First-principles data

Crystal; Space group; Theory; Cell volume per atom [Å3/atom]; measured
RbLiMnBr4; P21/m; r2SCAN+U+rVV10; 30; -
Tb5Ge3C; P63/mcm; r2SCAN; 23; -
Hf3Ge; P42/n; r2SCAN; 20; -
ZrNi9Zn2; P4/mmm; r2SCAN; 12; -
Y5MgCo2; Immm; r2SCAN; 26; -
CaAg2Zn; Pnma; r2SCAN; 20; -
LiCaI3; P21/m; r2SCAN+rVV10; 37; -
CoMnSe4; P2/m; r2SCAN+rVV10; 19; -
LaMgZn5; Pnma; r2SCAN; 18; -
Sr2Pd4Al5; Pnma; r2SCAN; 20; -
PbTcO4F; C2/m; r2SCAN+rVV10; 19; -
CoPt6Zn5; Immm; r2SCAN; 14; -
ScHf3V8; Cm; r2SCAN; 17; -
CdMn2Br6; C2/m; r2SCAN+U+rVV10; 28; -
Tl3Y2ScTe6; C2/m; r2SCAN+rVV10; 33; -
CrIr2Zn2; I4/mmm; r2SCAN; 14; -
ZrMnSi2; Immm; r2SCAN; 15; volume 14.72 Å³/atom (diffraction)
SmCu2Si2; I4/mmm; r2SCAN; 16; -
LaCeAsO2; I4mm; r2SCAN; 19; -
Ba2GdUO6; C2/m; r2SCAN+U; 17; -
LaCo2Si; Cmcm; r2SCAN; 17; -
FrMn(SeO4)2; C2/m; r2SCAN+U; 18; -
TaW; Cm; r2SCAN; 17; -
NaLa2S3; Immm; r2SCAN+rVV10; 25; -
Ti2Nb5Mo; I4/mmm; r2SCAN; 17; -
Hf2Pt3Zn2; C2/m; r2SCAN; 17; -
La9Sn3C2; P-3m1; r2SCAN; 29; -
Pd2Cu2As; C2/c; r2SCAN; 14; -
Ag5F8; C2/m; r2SCAN; 15; -
NiCoFeO4; Imma; r2SCAN+U; 10; -
NbGa2Al; I4/mmm; r2SCAN; 16; -
Pb3GeBr6Cl2; C2/m; r2SCAN+rVV10; 33; -